{"compound": "Si", "space_group": "Ia-3", "system": "-2% biaxial strain in the (001) plane", "method": "PBE", "remark": "without LO-TO splitting", "ω_max(Γ) [cm^-1]": 476, "observed": "unstrained Si (Fd-3m): highest zone-centre phonon 520 cm⁻¹ (Raman scattering)"}
{"compound": "rock-salt ScN", "method": "PBE", "remark": "without LO-TO splitting", "ω_max(Γ) [cm^-1]": 282, "observed": "ScN (Fm-3m): highest zone-centre phonon 340.7 cm⁻¹ (film, spectroscopic ellipsometry)"}
{"compound": "GeI₂", "system": "two-dimensional crystal", "method": "PBE", "remark": "without LO-TO splitting", "ω_max(Γ) [cm^-1]": 181}
{"compound": "Cd₂HgS₂Se", "space_group": "Imm2", "method": "PET-MAD-S 1.6 (machine-learned potential)", "remark": "without LO-TO splitting", "ω_max(Γ) [cm^-1]": 274}
{"compound": "Ta₃Nb₃C₂B₄", "space_group": "P-3m1", "method": "MACE-MPA-0 (machine-learned potential)", "remark": "without LO-TO splitting", "ω_max(Γ) [cm^-1]": 687}
{"compound": "SrCaPd₄As₄", "space_group": "C2/m", "method": "SevenNet-0 (machine-learned potential)", "remark": "without LO-TO splitting", "ω_max(Γ) [cm^-1]": 185}
{"compound": "CaTiO₃", "space_group": "R3m", "method": "PBEsol", "remark": "without LO-TO splitting", "ω_max(Γ) [cm^-1]": 631}
{"compound": "NbSe₂", "system": "two-dimensional crystal, +0.5% biaxial strain in its plane", "method": "r2SCAN", "remark": "without LO-TO splitting", "ω_max(Γ) [cm^-1]": 291}
{"compound": "InBiPBr", "system": "two-dimensional crystal", "method": "LDA", "remark": "without LO-TO splitting", "ω_max(Γ) [cm^-1]": 257}
{"compound": "double perovskite Cs2CuBiCl6", "space_group": "Fm-3m", "system": "at 4 GPa", "method": "PBE+D3", "remark": "without LO-TO splitting", "ω_max(Γ) [cm^-1]": 305}
{"compound": "EuAg₃", "space_group": "Fm-3m", "method": "PET-OMat-S (machine-learned potential)", "remark": "without LO-TO splitting", "ω_max(Γ) [cm^-1]": 120}
{"compound": "LaY₂AlO₆", "space_group": "Pmn2₁", "method": "MACE-MPA-0 (machine-learned potential)", "remark": "without LO-TO splitting", "ω_max(Γ) [cm^-1]": 637}